ErZrC2 (erbium zirconium carbide) in R-3m, rhombohedral / DFT-PBEsol / density ρ 8.593 g/cm^3 / mean nearest-neighbour (NN) spacing 2.367 Å / unit-cell parameter a 3.363 Å / lattice constant c 16.73 Å / ⟨dNN⟩ (Zr site, 6-fold coordination) 2.344 Å
stannic selenide, sheet, ε_biax = -1.5% in plane / DFT-PBE / electron affinity 5.18 eV
intermetallic IrRhAl2 in P4/mmm, tetragonal, under biaxial strain of -1% in the (001) plane / DFT-r2SCAN (remark: without LO-TO splitting) / highest phonon wavenumber at q = 0 (without LO–TO splitting) 437 cm^-1
Co in Fm-3m / DFT-PBEsol / density of states within about 0.2 eV of the Fermi energy 1.119 states/eV per atom / mean magnitude of the group velocity on the Fermi surface 3.872 10⁵ m/s / spin polarization P close to the Fermi level -73.21 % / polycrystalline shear modulus in the Voigt-Reuss-Hill approximation 118.9 GPa / modulus of elasticity (Hill average) 305.8 GPa / single-crystal elastic constant C11 335.1 GPa [measured: Young's modulus = 199.7 GPa (β (fcc), 298 K), C11 = 225 GPa (298 K); Co (ε, hcp, P63/mmc): shear modulus = 77.3 GPa]
CaHg2As2 (calcium mercury arsenide) in I4/mmm, tetragonal / PET-OMat-S (machine-learned potential) / E_f -0.28 eV atom⁻¹
GeSi5N8 in R-3m, rhombohedral / DFT-HSE06 / theoretical smallest valence-to-conduction band gap at the same k-point 3.673 eV
intermetallic AlV in P-6m2, hexagonal, under biaxial strain of +0.75% in the (0001) plane / MACE-MPA-0 (machine-learned potential) / strain energy 1.344 meV/atom / mean in-plane stress σ∥ (positive = tensile) 1.937 GPa
cubic Laves phase CaRh2 / PET-OMat-S (machine-learned potential) / lowest q = 0 optical phonon frequency ν_opt (minus sign if imaginary) 72.64 cm^-1
α-quartz SiO2 in P3221 / DFT-r2SCAN / density ρ 2.628 g/cm^3 / mean nearest-neighbour (NN) spacing 1.613 Å / unit-cell parameter a 4.924 Å / lattice constant c 5.423 Å / min. NN distance for Si 1.613 Å [measured: density = 2.65 g/cm³ (α-quartz (low quartz)), a = 4.913, c = 5.405 Å (α-quartz)]
GeSi2O6 in C222, orthorhombic / HSE06@PBE / theoretical bandgap energy 6.41 eV
RbTa2O5 (rubidium tantalum oxide) in Cmmm, orthorhombic / DFT-r2SCAN / density of states within about 0.4 eV of the Fermi energy 0.174 states/eV per atom
tetragonal barium titanium oxide, under biaxial strain of +0.5% in the (100) plane / DFT-PBEsol / lowest q = 0 optical phonon frequency ν_opt (minus sign if imaginary) -141.6 cm^-1 / average electronic part of the relative permittivity 6.153 / n∞ (orientational average) 2.481 [measured: unstrained BaTiO3 (P4mm): electronic permittivity = 5.8 (square of refractive index), refractive index = 2.4 (average)]
Al7Te10 (aluminum telluride) in R32, rhombohedral, under biaxial strain of +1% in the (10-10) plane / PET-OMat-S (machine-learned potential) / strain energy 0.768 meV/atom / mean in-plane stress σ∥ (positive = tensile) 0.336 GPa
FeCoO2 (iron cobalt oxide) in P3m1, trigonal, under uniaxial strain of +1.5% in the [0001] direction / optB86b-vdW / theoretical bandgap energy 0.00 eV
HgMg2SeTe2 in I-4m2 / DFT (LDA) / volume per atom 30.1 A^3/atom
YGa2N3 (yttrium gallium nitride) in C2/c, monoclinic / DFT-PBEsol / volume per atom 11.3 A^3/atom
BaSrTi2O6 in P4/mmm / DFT-PBE / conduction-band effective mass 0.56 mₑ
Nb6Ni6C (niobium nickel carbide) in Fd-3m, cubic / DFT-PBE / volume per atom 13.6 A^3/atom
MgZnO2 (magnesium zinc oxide) in R3m, rhombohedral / WC (remark: doubtful: it includes the strain energy of another functional's geometry) / E_f -2.04 eV atom⁻¹
GeSSe in P3m1, trigonal / rev-vdW-DF2 / incompressibility 37 GPa
Sb4Se3Te3, sheet, +3% biaxial strain in its plane / DFT-PBEsol / electron affinity 5.27 eV
elemental selenium in Pm-3m, cubic, under biaxial strain of +1.2% in the (001) plane / DFT-PBEsol / density of states within about 0.2 eV of the Fermi energy 0.484 states/eV per atom / mean magnitude of the group velocity on the Fermi surface 15.98 10⁵ m/s / mean in-plane stress σ∥ (positive = tensile) 2.212 GPa
intermetallic CoCuNiSn in F-43m, cubic / DFT-PBEsol / lowest q = 0 optical phonon frequency ν_opt (minus sign if imaginary) 158.9 cm^-1
CaAgAs (calcium silver arsenide) in P-62m, hexagonal, under biaxial strain of -1.6% in the (0001) plane / PBE+D3(BJ) (remark: without LO-TO splitting) / highest phonon wavenumber at q = 0 (without LO–TO splitting) 252 cm^-1
SiGe in R-3m, rhombohedral / GW (G0W0@PBE) / theoretical smallest valence-to-conduction band gap at the same k-point 1.419 eV
MgZn5O6 in P3m1, +2% biaxial strain in the (0001) plane / PET-OMat-S (machine-learned potential) / volume per atom 12.6 A^3/atom
GeZrO3 in Pm-3m, cubic / MACE-MPA-0 (machine-learned potential) / volume per atom 14.3 A^3/atom
Zn4InGaO7 (zinc indium gallium oxide) in P63/mmc, hexagonal, under biaxial strain of -1.2% in the (0001) plane / DFT-PBE / out-of-plane strain normal to (0001) 0.997 %
hafnium zirconate in Pc, monoclinic, under biaxial strain of -3% in the (001) plane / DFT-PBEsol (remark: doubtful) / conduction-band effective mass 1.96 mₑ
rock salt NaCl in Fm-3m, cubic / MS2 / theoretical smallest valence-to-conduction band gap at the same k-point 5.929 eV [measured: band gap = 8.8 eV (cubic)]
WIr3O8 (tungsten iridium oxide) in P2/m, monoclinic / DFT-PBEsol / volume per atom 10.8 A^3/atom
Mg2ZnO3 (magnesium zinc oxide) in P-3m1, trigonal, under biaxial strain of +2.4% in the (0001) plane / DFT-PBE / theoretical smallest valence-to-conduction band gap at the same k-point 3.301 eV